Calculated properties

Calculations on NaCl-type NdN with HSE06+D3 yield an a of 5.089 Å. Experiment gives it a = 5.14 Å (NaCl type).
Calculations on bytízite (Cu$_{3}$SbSe$_{3}$) with B3LYP yield an a of 8.163 Å, a lattice constant b of 10.780 Å and a cell parameter along the c axis of 7.359 Å. As measured, it has a = 7.981, b = 10.604, c = 6.834 Å (powder, X-ray diffraction, on the paper's own axes).
Calculations on W (Im-3m) with r²SCAN yield an a of 3.169 Å. As measured, it has a = 3.17 Å (bcc).
Calculations on RuB2-type OsB$_{2}$ with MS2 yield an a of 2.850 Å, a lattice constant b of 4.649 Å and a cell parameter along the c axis of 4.080 Å. When it is measured, a = 4.686, b = 2.873, c = 4.078 Å (orthorhombic OsB2 type, 300 K, Pmmn setting, powder XRD, on the paper's own axes).
Calculations on Li2In2GeS6 (Cc) with vdW-DF3-opt2 yield an a of 12.207 Å, a lattice constant b of 7.064 Å, a cell parameter along the c axis of 12.180 Å and an interaxial angle β of 110.46 degrees. In experiments on it, a = 12.165, b = 7.084, c = 12.131 Å (single crystal, 296 K, single-crystal diffraction, on the paper's own axes).
With r²SCAN, we obtain for GdCd$_{4}$O(BO$_{3}$)$_{3}$ (Cm) an a of 7.935 Å, a lattice constant b of 15.714 Å, a cell parameter along the c axis of 3.527 Å and an interaxial angle β of 100.14 degrees.
With r²SCAN+D3, we obtain for RbCoF$_{3}$ (Pm-3m) an a of 4.097 Å. When it is measured, a = 4.141 Å (cubic perovskite, 298 K).
With SCAN, we obtain for zincochromite (ZnCr$_{2}$O$_{4}$) an a of 8.304 Å. Measurements on it find a = 8.327 Å (spinel, X-ray diffraction).
With r²SCAN+D3, we obtain for rock-salt YbSe an a of 5.779 Å. Measurements on it find a = 5.932 Å (NaCl type, 298 K).
Calculations on bcc Nb with HSE06+D3 yield an a of 3.234 Å. Measurements on it find a = 3.294 Å (bcc, 293 K, X-ray diffraction).
Calculations on tugarinovite (MoO$_{2}$) with BEEF-vdW yield an a of 5.595 Å, a lattice constant b of 4.909 Å, a cell parameter along the c axis of 5.688 Å and an interaxial angle β of 119.99 degrees. In the lab, it shows a = 4.86, c = 2.79 Å (distorted rutile, rutile-type subcell of distorted structure, on the paper's own axes).
With r²SCANh, we obtain for Th3P4-type La$_{3}$S$_{4}$ an a of 8.749 Å. As measured, it has a = 8.73 Å.
Calculations on EuIrGe$_{3}$ (I4mm) with vdW-DF3-opt2 yield an a of 4.431 Å and a cell parameter along the c axis of 10.044 Å. Experiment gives EuIrGe3 (I4mm) a = 4.43, c = 10.041 Å (tetragonal BaNiSn3-type, powder XRD).
Calculations on Mg$_{3}$Al$_{2}$Si$_{3}$O$_{12}$ (Ia-3d) with rVV10 yield an a of 11.578 Å. Experiment gives Mg3Al2Si3O12 (Ia-3d) a = 11.459 Å (pyrope).
Calculations on TlPbI$_{3}$ (Cmcm) with PBE0 yield an a of 4.675 Å, a lattice constant b of 15.434 Å and a cell parameter along the c axis of 11.884 Å. In the lab, TlPbI3 (Cmcm) shows a = 4.622, b = 14.871, c = 11.814 Å (295 K, powder X-ray diffraction, on the paper's own axes).
Calculations on BaHgSe2 (Pmc21) with BEEF-vdW yield an a of 4.471 Å, a lattice constant b of 15.282 Å and a cell parameter along the c axis of 7.795 Å. Experiment gives BaHgSe2 (Pmc21) a = 4.358, b = 14.881, c = 7.59 Å (153 K, diffraction, on the paper's own axes).